IrNb2S7 in #12 / r2SCAN+D4 / atomic volume: 19 Å3/atom
monoclinic hafnium(IV) oxide in #14, start: r²SCAN / GW (G0W0 from r2SCAN) / calculated energy band gap: 6.2 eV; vs measured: band gap 5.9 eV
Zn3TeS2 in Cc / r²SCAN / E_form: -0.8 eV per atom
columbite manganese(II) niobate / r2SCAN+U / calculated direct gap E_g^dir: 2.77 eV
Be2MgSe3 in #9 / HSE06 / calculated direct gap E_g^dir: 3.83 eV
BaLi2S2 in #139 / r2SCAN+rVV10 / net magnetization: 0.0 μ_B/atom
Lu12O28Ta3Tc in #5 / r²SCAN / incompressibility: 161 GPa
monoclinic indium orthoniobate / HSEsol / calculated direct gap E_g^dir: 5.06 eV / ρ: 6.40 g/cm^3 / energy relative to competing phases: -56 meV/atom
Fe13Ni3 in #38 / r²SCAN / modulus of elasticity in shear: 70 GPa / modulus of elasticity: 186 GPa
Ge3Ni2Zr3 in #63, O at an interstitial site / r²SCAN / single-atom oxygen binding energy in the host: 4.61 eV / ΔV on adding one O atom: 5.3 Å3 / net cell magnetic moment change ΔM for one added O atom: 0.00 Bohr magnetons
O6SbTiY(2-1-12) in #149 / the study of adsorption in HSE06+D4 (starting from r2SCAN's structures) / H2O adsorption energy (HSE06+D4): -1.39 eV / NH3 adsorption energy (HSE06+D4): -1.61 eV / HSE06-D4 relative adsorption energy ΔΔE_ads(H2O − NH3): 0.22 eV
BaGeO3 (barium metagermanate) in #194 / r2SCAN+rVV10 / E_form: -2.5 eV per atom